We ran GGA-PBE on CsLiMoO$_4$ [I$\bar{4}$] and found that its calculated bandgap is 4.40 eV. In the lab, CsLiMoO4 (F-43m) shows an optical gap of 4.2 eV (single crystal, optical absorption edge).

We ran HSE on chalcopyrite CuGaSe$_2$ (+1% uniaxial strain along [001], other dimensions held) and found that its calculated bandgap is 1.32 eV. Experiment gives unstrained CuGaSe2 (chalcopyrite, I-42d) a band gap of 1.7 eV.

When Li5PS4Cl2 [Amm2] is calculated with HSE, the calculated bandgap is 3.96 eV.

We ran GGA-PBE on Hf$_2$ZrCN$_2$ [P3m1] and found that its calculated bandgap is 0.00 eV.

We ran PBE0 on InAl$_4$Sb$_5$ [R3m] and found that its calculated bandgap is 2.17 eV.

When SbTaAs$_2$Cl$_2$ [P3m1] is calculated with PBE+D3(BJ), the calculated bandgap is 0.00 eV.

We ran GGA-PBEsol on Cu$_2$InScO$_4$ [P$\bar{3}$m1] and found that its calculated bandgap is 0.50 eV.

We ran DFT-LDA on KLaTi2O6 [P4/mmm] and found that its calculated bandgap is 1.82 eV.

When antifluorite Li$_2$Se is calculated with GW (G0W0 from PBE), the calculated bandgap is 4.53 eV.

When CaLaInO$_4$ [I4mm] is calculated with HSE06@PBE, the calculated bandgap is 4.29 eV.

When InGaN2 [R3m] is calculated with HSE06@PBE, the calculated bandgap is 1.17 eV. Measurements on In0.5Ga0.5N (alloy, wurtzite, P63mc) find a band gap of 1.75 eV (film, 295 K, optical absorption).

When orthorhombic Hg2Cd2SeSTe2 [#25] (+1% equibiaxial strain in (001)) is calculated with B3LYP, the calculated bandgap is 0.98 eV.

We ran B3LYP on BaSrTi$_2$O$_6$ [P4mm] and found that its calculated bandgap is 3.53 eV. In the lab, Ba0.5Sr0.5TiO3 (alloy, Pm-3m) shows an optical gap of 3.05 eV (film, spin-coated at 5500 rpm on Si(100), annealed 850 C, reflectance Tauc plot).

When La$_2$FeAlO$_6$ [R$\bar{3}$] is calculated with GGA-PBEsol, the calculated bandgap is 0.00 eV.

When Cu$_2$In$_2$S$_3$Se [C2] (-0.5% uniaxial strain along [010]) is calculated with r2SCANh+D4, the calculated bandgap is 0.95 eV. Experiment gives CuInS1.5Se0.5 (alloy, I-42d) a band gap of 1.3 eV (film, spray pyrolysis).

We ran DFT-LDA on Ga$_2$AlP$_3$ [P3m1] (on the lattice of Ga2AlAs3) and found that its calculated bandgap is 1.08 eV.

When GeSiO$_4$ [Cmmm] (+2.25% shear strain between [001] and [100]) is calculated with GW (G0W0 from PBE), the calculated bandgap is 5.56 eV.

We ran GGA-PBEsol on hcp Al [P63/mmc] (+3% shear strain between [1-100] and [11-20]) and found that its calculated bandgap is 0.00 eV. In experiments on unstrained Al (phase not stated), the band gap is 0 eV (a metal, no gap).

We ran GGA-PBEsol on CoPdSi [F-43m] and found that its calculated bandgap is 0.00 eV.

When a two-dimensional structure of Hf$_2$S$_3$Se is calculated with HSE06@PBE, the calculated bandgap is 1.85 eV.

When CuBiO$_2$ [Immm] (-2.25% biaxial strain in the (010) plane) is calculated with HSE, the calculated bandgap is 1.63 eV.

When Nb$_3$RuN$_4$ [P3m1] (+1.5% biaxial strain in the (0001) plane, other dimensions held) is calculated with r²SCAN, the calculated bandgap is 0.00 eV.

When rock-salt AgCl is calculated with GW (G0W0 from PBE), the calculated bandgap is 2.41 eV. When AgCl (Fm-3m) is measured, the band gap is 3.2 eV (298 K).

When Ca$_3$ReH$_7$ [P6$_3$/mmc] is calculated with r²SCAN, the calculated bandgap is 1.62 eV.